Benchmark for Pt5InAs (P4/mmm)

Lattice constant c: calculated: PBE 7.155 Å; r²SCAN 7.101 Å | measured: 7.055 Å (tetragonal); 7.06 Å (powder XRD)
Lattice constant a: calculated: PBE 4.059 Å; r²SCAN 4.022 Å | measured: 3.998 Å (powder XRD)